We ran HSE06@PBE on α-SnCN₂H₅I₃ [Amm2] (uniaxially strained by -1.5% along [010]) and found that its calculated energy gap is 1.25 eV.

When w-BN [P63mc] is calculated with revPBE, the calculated minimum direct energy gap is 8.257 eV. In experiments on BN (hexagonal (h-BN), P63/mmc), the smallest direct gap is 6.45 eV (film, doped, 300 K, photocurrent excitation spectroscopy).

When Hf₂Mo₃N₅ [I4/mmm] is calculated with PBEsol, the atomic volume is 10.5 Å³ per atom.

We ran PBE+D3(BJ) on ordered WSe₁.₅Te₀.₅ [P-3m1] (ordered P-3m1 structure with 6% unlike-atom pairs) and found that its density is 9.690 g/cm3, its mean nearest-neighbour distance is 2.571 Å, its cell parameter a is 3.333 Å and its lattice constant c is 26.08 Å.

We ran PET-OMAD-S (machine-learned potential) on B1 lutetium monotelluride and found that its C11 is 147.5 GPa, its C12 is 26.30 GPa and its C44 is -17.07 GPa.

We ran PBEsol on ordered InP₀.₅As₀.₅ [I-42d] ((100) biaxial strain, ε = +0.8%) and found that its ΔE vs. the undeformed cell is 0.832 meV per atom and its average in-plane normal stress (+ tensile, − compressive) is 0.614 GPa.

When NaBe₃FeF₉ [P-6c2] is calculated with PBE+U, the atomic volume is 12.6 Å³ per atom.

When La₂CH₂ [I-4m2] (4 GPa) is calculated with r2SCAN, the relative change in volume ΔV/V0 is -10.95 %.